1. As2Se3, 2D sheet, uniaxial strain of -2.4% parallel to the shortest primitive vector: PBEsol electron affinity 4.16 eV
2. Pb2HfTiO6 (P4mm): PBE (remark: doubtful) c lattice constant 8.513 Å
3. rock-salt TiC: LDA formation energy from the elements -0.93 eV atom⁻¹; vs lab value: formation enthalpy -44.1 kcal/mol, or -0.956 eV/atom (298 K)
4. PdFe (R-3m): PBEsol free-carrier plasma energy in the c direction 5.484 eV, ρλ figure of merit for c-axis transport 12.56 10⁻¹⁶ Ω m²
5. HfZrN2 (P4/mmm), 3 GPa: PBEsol (remark: without LO-TO splitting) ω_max(Γ) 536 cm-1
6. RuIn3 (P42/mnm), ε_[110] = -3%, uniaxial: HSE06@PBE calculated band-gap energy 0.48 eV
7. Cs3Sb (Fm-3m), 2 GPa: LDA calculated band-gap energy 0.67 eV; vs lab value: Cs3Sb (alloy, Fd-3m) at ambient pressure: band gap 1.6 eV (300 K)
8. Mg3ZnO4 (Imm2): rSCAN CBM effective mass 0.33 m0
9. Mo12Pt2AgAl (P2/m), biaxially strained by -2% in the (010) plane: PBE a 6.936 Å, cell length b 5.081 Å, c lattice constant 6.944 Å, ρ_calc 11.38 g/cm³, average nearest-neighbor distance ⟨dNN⟩ 2.525 Å, minimum first-shell coordination distance d_min of Al 2.707 Å
10. Ag3Zn3CdSn (Pmm2): PBE (remark: doubtful) DOS within ~0.2 eV of EF 0.277 states/eV per atom
11. ScYAl2O6 (R3): PBE volume 10.9 Å³ per atom
12. Ba3HfNb2O9 (P4/mmm): r2SCAN a 4.115 Å, c lattice constant 12.40 Å, ρ_calc 7.279 g/cm³, average nearest-neighbor distance ⟨dNN⟩ 2.224 Å
13. MnRuAs (P-62m): PBEsol net magnetic moment μ 1.32 μB/atom; vs lab value: saturation moment per atom 1.32 μB (powder, saturation magnetization)
14. SrCoSiO4 (Pnma): PBE+U max. atomic spin moment ms 2.730 μ_B
15. BiSbSeTe2 (Imm2): PET-OMat-S (machine-learned potential) volume 32.1 Å³ per atom
16. Hf3ZrN4 (Cmmm): PBEsol lowest zone-center optical phonon frequency (negative if imaginary) 119.0 cm-1
17. K2Mg2SbBi (P4mm): PET-OMat-S (machine-learned potential) C44 10.17 GPa
18. AlNbO4 (Pnc2): PBEsol (remark: without LO-TO splitting) ω_max(Γ) 866 cm-1
19. Bi2Sb2Te3Se3, 2D sheet, -0.8% equibiaxial in-plane strain: LDA electron affinity 4.86 eV
20. PbTi2SnO6 (P4/mmm), 4.5 GPa: MACE-MPA-0 (machine-learned potential) volume 12.1 Å³ per atom
21. Ti4Al3Ru (Im-3m): PBEsol ρ_calc 5.078 g/cm³, average nearest-neighbor distance ⟨dNN⟩ 2.707 Å, a 6.251 Å, average distance from the Ti site to its 8 nearest neighbors 2.707 Å
22. LaAl4 (I4/mmm), on the lattice of SrAl4: LDA DOS within ~0.2 eV of EF 0.512 states/eV per atom
23. TiO2 (P3221), biaxially strained by +0.8% in the (0001) plane: PBE elastic strain energy 0.524 meV per atom, average of the two in-plane principal stresses (tension taken as positive) 0.555 GPa
24. CsPb2I5 (I4/mcm): PET-OMat-S (machine-learned potential) volume 44.5 Å³ per atom
25. PbBi (C2/m): PBE minimum first-shell coordination distance d_min of Pb 3.155 Å, largest Pb–ligand distance in the first coordination shell 3.412 Å
26. VCoSi (F-43m): PBEsol (remark: doubtful) mean electronic dielectric constant ε∞ 27.98, mean long-wavelength refractive index 5.289
27. Cs2ZrI6 (Fm-3m): r2SCAN B0 10 GPa
28. SrCrGe3O9 (Cc): PBE+U formation energy from the elements -2.28 eV atom⁻¹
29. PbS2 (I4/mcm), biaxially strained by -1% in the (100) plane: SCAN elastic strain energy 1.089 meV per atom, average of the two in-plane principal stresses (tension taken as positive) -0.738 GPa
30. C, sheet, -2% uniaxial strain in its plane, at right angles to a shortest lattice vector: HSE06 (remark: doubtful) WF 4.20 eV
31. Sr5Si3 (I4/mcm), biaxially strained by +0.5% in the (001) plane: PET-OMat-S (machine-learned potential) volume 32.7 Å³ per atom; vs lab value: unstrained Sr5Si3 (I4/mcm): volume 32.17 Å³/atom (298 K, diffraction)
32. rock-salt LaSb (Fm-3m): PBEsol volume 33.6 Å³ per atom; vs lab value: volume 34.17 Å³/atom (diffraction)